Computed values

optB86b-vdW gives Br$_{3}$CsPd (Pm$\bar{3}$m) an average volume per atom of 28.9 Å³ per atom. r2SCAN gives CrO$_{6}$Re$_{2}$ (P4$_{2}$/mnm) a maximum spin polarization of the current over all directions of 0.0 %, a maximum altermagnetic splitting ΔE$_{max}$ of 0.00 eV, an average AM spin splitting of 0.000 eV and an energy of the lowest non-altermagnetic order relative to the lowest altermagnetic order of -6.8 meV per magnetic atom. r2SCAN+rVV10 predicts that CrF$_{3}$O (P4$_{2}$/mnm) has an average volume per atom of 11.4 Å³ per atom. r2SCAN+rVV10 predicts that LiGa2BrCl6 (Cc) has an average volume per atom of 28.6 Å³ per atom. r2SCAN+U gives tetragonal spinel MnO$_{4}$V$_{2}$ (I4$_{1}$/a) an average volume per atom of 11.1 Å³ per atom. In the lab, MnO4V2 (Fd-3m) shows a volume of 11.04 Å³/atom (diffraction). r2SCAN+rVV10 gives O$_{5}$Te$_{2}$Tm$_{2}$Zr$_{2}$ (I4/mmm) an average volume per atom of 19.4 Å³ per atom. r2SCAN gives NaO$_{4}$V$_{2}$ (I4$_{1}$/amd) a highest magnetic moment on any atom of 1.19 μ_B, a saturation magnetic polarisation J$_{s}$ of 0.45 T, an absolute spin polarisation at the Fermi level of 100 % and a lowest energy among non-FM spin configurations, referenced to FM of 5 meV per magnetic atom. HSEsol gives Br$_{6}$Cs$_{2}$CuIn (P4/mmm) an average volume per atom of 30.7 Å³ per atom. r2SCAN+U gives Co$_{7}$O$_{8}$ (I$\bar{4}$m2) a ρ$_{calc}$ of 4.91 g/cm³. HSE06 gives B$_{7}$C$_{2}$N$_{7}$ (R3m) a theoretical energy gap of 5.17 eV. r2SCAN+rVV10 predicts that CdLi$_{2}$S$_{4}$Sn (Pmn2$_{1}$) has an average volume per atom of 22.4 Å³ per atom. Experiment gives it a volume of 22.48 Å³/atom (296 K, diffraction). r2SCAN gives Cs$_{2}$NiP$_{2}$ (Cmcm) an average volume per atom of 30.1 Å³ per atom. r2SCAN predicts that EuFPZn (P4/nmm) has a ρ$_{calc}$ of 6.33 g/cm³, an E$_{compound}$ − E$_{competing}$ phases of -5 meV atom⁻¹ and a cohesive energy of 4.06 eV per atom. r2SCAN+rVV10 predicts that N$_{3}$P$_{2}$RbSe (P2$_{1}$) has a ρ$_{calc}$ of 3.73 g/cm³, an E$_{compound}$ − E$_{competing}$ phases of 28 meV atom⁻¹ and a cohesive energy of 4.30 eV per atom. r2SCAN+U gives Ca$_{2}$F$_{15}$Ni$_{3}$ (R3) a ρ$_{calc}$ of 3.58 g/cm³ and an E$_{compound}$ − E$_{competing}$ phases of 42 meV atom⁻¹. PBE predicts that Ce$_{3}$Te (Pm$\bar{3}$m) has an average volume per atom of 26.6 Å³ per atom.